DFT results

| compound | symmetry | measured | method | volume [Å³/atom] |
|---|---|---|---|---|
| C11b Hf2Cu | - | volume 18.64 Å³/atom (diffraction) | r²SCAN | 18.5 |
| Cs2Cd3TeS3 | Pna2_1 | - | r2SCAN+rVV10 | 31.3 |
| TaRh6In5 | P2/m | - | r²SCAN | 16.4 |
| zinc-blende GaAs | F-43m | volume 22.59 Å³/atom (diffraction) | r2SCANh | 22.6 |
| TaWN2 | P-6m2 | - | r²SCAN | 10.5 |
| Cu15Sb4SiTe20 | I-4 | - | r²SCAN | 27.4 |
| LiMg4InO6 | Cmmm | - | r2SCAN+rVV10 | 9.7 |
| SrIn2As2 | P6_3/mmc | - | r²SCAN | 28.5 |
| NaAgAu2Hf2O6 | C2/m | - | r²SCAN | 14.6 |
| ScInN2 | I4_1/amd | - | r²SCAN | 12.0 |
| Zn2Be2SeS3 | P2_1 | - | r2SCAN+rVV10 | 17.3 |
| Ag15InAl16Te8S24 | P1 | - | r2SCANh | 23.5 |
| Lu2YSiC | Cmcm | - | PBEsol | 19.8 |
| Cr18Si5O33(CH3)5(BO3) | P3 | - | r2SCAN+U+rVV10 | 11.1 |
| Hf2TaWC4 | Pmmn | - | PBEsol | 11.3 |
| NaLiMgSiTe4 | I-4 | - | HSE06 | 32.2 |
| W3Al | Fm-3m | - | r²SCAN | 15.5 |
| Zr3Tl2B4 | P-6m2 | - | r²SCAN | 14.9 |
| Lu5Pd4Pt5ZnSn4 | I-4 | - | r²SCAN | 19.0 |
| Zr3CuS | Cmcm | - | r²SCAN | 19.2 |
| SrSn2TeSe2 | P-3m1 | - | r2SCAN+rVV10 | 30.0 |
| SiC | R-3m | SiC (R3m): volume 10.36 Å³/atom (diffraction) | r²SCAN | 10.9 |
| Yb4As3 | I-43d | Yb4As3 (R3c): volume 24.48 Å³/atom (diffraction) | r²SCAN | 23.9 |
| PaHfC2 | R-3m | - | r²SCAN | 14.5 |